{"formula": "rhombohedral KSrSCl", "sg": "R3m, #160", "xc": "DFT (PBEsol)", "mean electron mass [m_e]": 0.37}
{"formula": "Ca3AgMg2", "sg": "P4/mmm", "xc": "DFT (r2SCAN)", "energy of formation [eV/atom]": -0.14}
{"formula": "Zr2Ti2PbAs", "sg": "I4mm", "xc": "DFT (r2SCAN)", "volume [Å³/atom]": 19.6}
{"formula": "V2AgPd5", "sg": "I4/mmm", "xc": "SevenNet-l3i5 (machine-learned potential)", "remark": "not the ground state", "elastic constant C44 [GPa]": 80.93, "Poisson's ratio (Hill average)": 0.345, "longitudinal speed of sound in a polycrystal [km/s]": 4.826, "transverse speed of sound in a polycrystal [km/s]": 2.350, "elastic Debye temperature [K]": 317.6}
{"formula": "monoclinic Ti2V3C4", "sg": "C2/m, #12", "xc": "PET-OMAD-S (machine-learned potential)", "remark": "without LO-TO splitting", "top optical phonon [cm-1]": 736}
{"formula": "cubic TiIrAgGa", "sg": "F-43m, #216", "xc": "DFT (PBEsol)", "elastic constant C44 [GPa]": 70.32, "Drude plasma energy (mean over directions) [eV]": 3.803, "resistivity times mean free path, ρλ (mean over directions) [10⁻¹⁶ Ω m²]": 11.05, "Poisson's ratio (Hill average)": 0.437}
{"formula": "orthorhombic Mo3Ru4Al", "sg": "Cmmm, #65", "case": "on the lattice of Ta3Ru4Al", "xc": "DFT (r2SCAN)", "mean distance to the nearest neighbour [Å]": 2.643, "mean distance from the Mo site to its first shell of neighbours [Å]": 2.860}
{"formula": "tetragonal ZrAl2Ga", "sg": "P4/mmm, #123", "case": "on the lattice of ZrZn2Ga", "xc": "DFT (LDA)", "density of states within about 0.2 eV of the Fermi level [states/eV per atom]": 0.445, "mean Fermi velocity [10⁵ m/s]": 7.210}
{"formula": "rhombohedral Cd4Zn3S6Se", "sg": "R3m, #160", "case": "at 3 GPa", "xc": "hybrid DFT (HSE06)", "lattice constant a [Å]": 3.969, "lattice constant c [Å]": 69.25, "density [g/cm³]": 4.836, "mean distance to the nearest neighbour [Å]": 2.412, "shortest distance from Zn to its first shell of neighbours [Å]": 2.311, "longest distance from Zn to its first shell of neighbours [Å]": 2.423}
{"formula": "cubic rubidium magnesium trichloride", "case": "-0.5% biaxial strain in the (110) plane", "xc": "WC", "remark": "without LO-TO splitting", "top optical phonon [cm-1]": 301}
{"formula": "trigonal ordered MoS0.5Te1.5", "sg": "P-3m1, #164", "case": "-3% biaxial strain in the (0001) plane, other dimensions held", "xc": "DFT (r2SCAN)", "calculated band gap [eV]": 0.00}
{"formula": "MoRu3", "sg": "P63/mmc", "xc": "DFT (PBEsol)", "resistivity from phonons at 300 K (in the basal plane) [μΩ cm]": 25.44, "resistivity from phonons at 300 K (along c) [μΩ cm]": 12.52, "electron-phonon coupling constant λ": 0.650, "electrons' mean free path at 300 K [nm]": 4.238}
{"formula": "monoclinic Na2In2Se3Te", "sg": "C2, #5", "xc": "DFT (r2SCAN)", "hole mass (harmonic mean over directions) [m_e]": 0.541}
{"formula": "tetragonal MgHfZn", "sg": "P4/nmm, #129", "xc": "hybrid DFT (HSE06)", "volume [Å³/atom]": 19.6}
{"formula": "orthorhombic Zr2NbCo2", "sg": "Immm, #71", "case": "+3.6% biaxial strain in the (001) plane", "xc": "DFT (r2SCAN)", "longest distance from Co to its first shell of neighbours [Å]": 2.611, "strain normal to the (001) plane [%]": -3.223}
{"formula": "orthorhombic sulfur(IV) oxide", "sg": "P212121, #19", "case": "at 2 GPa", "xc": "vdW-DF-C09", "lowest optical phonon at the zone centre (negative if imaginary) [cm⁻¹]": 81.15}
{"formula": "tetragonal Zr4PtCu", "sg": "P4/mmm, #123", "xc": "DFT (r2SCAN)", "density of states within about 0.4 eV of the Fermi level [states/eV per atom]": 0.651}
{"formula": "cubic Pd7Li", "sg": "Fm-3m, #225", "case": "on the lattice of Pd7Ni", "xc": "DFT (LDA)", "density of states within about 0.2 eV of the Fermi level [states/eV per atom]": 1.431}
{"formula": "trigonal ScPd2Zn2", "sg": "P-3m1, #164", "xc": "PET-OMAD-S (machine-learned potential)", "remark": "without LO-TO splitting", "top optical phonon [cm-1]": 240}
{"formula": "monoclinic Sr2SnSiGe", "sg": "Pm, #6", "xc": "PET-OMat-S (machine-learned potential)", "volume [Å³/atom]": 28.1}
{"formula": "WZ indium(III) phosphide", "case": "-0.8% biaxial strain in the (11-20) plane", "expt.": "InP (P63mc): a = 4.142, c = 6.801 Å (nanostructure, X-ray diffraction); unstrained InP (cubic, F-43m): density = 4.81 g/cm³ (300 K)", "xc": "DFT (r2SCAN)", "lattice constant a [Å]": 4.149, "lattice constant c [Å]": 6.789, "density [g/cm³]": 4.751, "mean distance to the nearest neighbour [Å]": 2.544, "shortest distance from P to its first shell of neighbours [Å]": 2.544, "longest distance from P to its first shell of neighbours [Å]": 2.550}
{"formula": "tetragonal CaNiSn", "sg": "P4/nmm, #129", "xc": "DFT (PBEsol)", "remark": "without LO-TO splitting", "top optical phonon [cm-1]": 205}
{"formula": "Na2Cu2SnTe4", "sg": "C2/m", "xc": "DFT (PBEsol)", "volume [Å³/atom]": 26.0}
{"formula": "tetragonal Zr2Ti2AsSb", "sg": "I4mm, #107", "xc": "DFT (PBEsol)", "energy of formation [eV/atom]": -0.87}
{"formula": "monoclinic ordered MgSb0.5As1.5", "sg": "C2, #5", "xc": "HSE12s", "bulk modulus [GPa]": 39}
{"formula": "C40 CrSi2", "sg": "P6222", "case": "-1% biaxial strain in the (0001) plane", "expt.": "unstrained CrSi2 (P6422): volume = 12.02 Å³/atom (diffraction)", "xc": "PET-MAD-S 1.6 (machine-learned potential)", "volume [Å³/atom]": 11.5}
{"formula": "double perovskite barium lutetium tantalate", "expt.": "a = 8.376 Å (diffraction)", "xc": "hybrid DFT (HSE06)", "density [g/cm³]": 8.188, "mean distance to the nearest neighbour [Å]": 2.206, "lattice constant a [Å]": 8.384, "mean distance from the Lu site to its 6 nearest neighbours [Å]": 2.202}
{"formula": "rhombohedral B5N2P2As", "sg": "R3m, #160", "xc": "HSEsol", "mean electron mass [m_e]": 0.39}
{"formula": "WVS2Se2", "sg": "P3m1", "xc": "r2SCAN+D3(BJ)", "lowest optical phonon at the zone centre (negative if imaginary) [cm⁻¹]": 26.80}
{"formula": "Ca2HfZrO6", "sg": "C2/m", "xc": "DFT (r2SCAN)", "mean electron mass [m_e]": 0.77}
{"formula": "orthorhombic TaWRu4", "sg": "Cmmm, #65", "xc": "PET-OMat-S (machine-learned potential)", "lowest optical phonon at the zone centre (negative if imaginary) [cm⁻¹]": 60.62}
{"formula": "tetragonal Mo3Au2", "sg": "I4/mmm, #139", "xc": "PET-OMAD-S (machine-learned potential)", "lowest optical phonon at the zone centre (negative if imaginary) [cm⁻¹]": 114.5}